{"compound": "BaAg2TiSe4", "space_group": "Ama2", "method": "r2SCAN meta-GGA", "V/N [Å³ per atom]": 28}
{"compound": "CsZn2InF6", "space_group": "Fm-3m", "method": "r2SCAN meta-GGA", "V/N [Å³ per atom]": 14}
{"compound": "Ni3Pd", "space_group": "R-3m", "method": "r2SCAN meta-GGA", "V/N [Å³ per atom]": 12}
{"compound": "KMgAs", "space_group": "P4/nmm", "method": "DFT (PBE)", "V/N [Å³ per atom]": 27}
{"compound": "Ni4AlSi", "space_group": "Pmc21", "method": "r2SCAN meta-GGA", "V/N [Å³ per atom]": 11}
{"compound": "UCu4In", "space_group": "F-43m", "method": "DFT (PBE)", "V/N [Å³ per atom]": 16}
{"compound": "Rb2NiP2", "space_group": "Cmcm", "method": "r2SCAN+rVV10", "V/N [Å³ per atom]": 27}
{"compound": "Rb3AuS2", "space_group": "R-3c", "method": "r2SCAN+rVV10", "V/N [Å³ per atom]": 35}
{"compound": "KMnCl3", "space_group": "R-3c", "method": "r2SCAN+U", "V/N [Å³ per atom]": 25}
{"compound": "MnTiBr5", "space_group": "P-1", "method": "r2SCAN+U+rVV10", "V/N [Å³ per atom]": 28}
{"compound": "UFeAs2", "space_group": "P4/nmm", "method": "r2SCAN meta-GGA", "V/N [Å³ per atom]": 19}
{"compound": "Cs2AgAuC4", "space_group": "I4/mmm", "method": "HSE06 hybrid DFT", "V/N [Å³ per atom]": 31}
{"compound": "K2SnSe3", "space_group": "P-1", "method": "r2SCAN meta-GGA", "V/N [Å³ per atom]": 34}
{"compound": "FeIrGeAs", "space_group": "P2_1/m", "method": "r2SCAN meta-GGA", "V/N [Å³ per atom]": 15}
{"compound": "Hf7Ni6Sn7", "space_group": "Amm2", "method": "DFT (PBE)", "V/N [Å³ per atom]": 19}
{"compound": "Pb2CrOsO6", "space_group": "Fm-3m", "method": "r2SCAN meta-GGA", "V/N [Å³ per atom]": 12}
{"compound": "Y2PtSi3", "space_group": "Fmmm", "method": "r2SCAN meta-GGA", "V/N [Å³ per atom]": 20}
{"compound": "Fe3O2(SO4)2", "space_group": "P-1", "method": "r2SCAN meta-GGA", "V/N [Å³ per atom]": 11}
{"compound": "Ni2PdF6", "space_group": "P-31m", "method": "r2SCAN+rVV10", "V/N [Å³ per atom]": 12}
{"compound": "ErRhGe", "space_group": "Pnma", "method": "r2SCAN meta-GGA", "V/N [Å³ per atom]": 18}
{"compound": "HgCdSe2", "space_group": "I-42d", "system": "no spin", "method": "r2SCAN+rVV10", "V/N [Å³ per atom]": 30}
{"compound": "NbMoSe2I2", "space_group": "Imm2", "method": "r2SCAN+rVV10", "V/N [Å³ per atom]": 25}
{"compound": "LiHg2TiF6", "space_group": "C2", "method": "r2SCAN+U", "V/N [Å³ per atom]": 16}
{"compound": "MgMnSi", "space_group": "P4/nmm", "method": "r2SCAN meta-GGA", "V/N [Å³ per atom]": 19}
{"compound": "Na3Co2FeO6", "space_group": "C2/m", "method": "r2SCAN meta-GGA", "V/N [Å³ per atom]": 10}
{"compound": "Fe5Co2P", "space_group": "I4/mmm", "method": "r2SCAN meta-GGA", "V/N [Å³ per atom]": 11}
{"compound": "Ta3C2N", "space_group": "R-3m", "method": "DFT (PBE)", "V/N [Å³ per atom]": 11}
{"compound": "Li9Mn2N2Cl7", "space_group": "Immm", "method": "r2SCAN meta-GGA", "V/N [Å³ per atom]": 16}
{"compound": "TlCrS2", "space_group": "R-3m", "method": "r2SCANh", "V/N [Å³ per atom]": 21, "experiment": "TlCrS2 (R3m): volume = 19.80 Å³/atom (diffraction)"}
{"compound": "Cs2NaBiI6", "space_group": "I4/m", "method": "r2SCAN meta-GGA", "V/N [Å³ per atom]": 47}
{"compound": "AgGdTe2", "space_group": "P3m1", "method": "r2SCAN+rVV10", "V/N [Å³ per atom]": 32}
{"compound": "MoSeS", "space_group": "P3m1", "method": "optB86b-vdW", "V/N [Å³ per atom]": 19}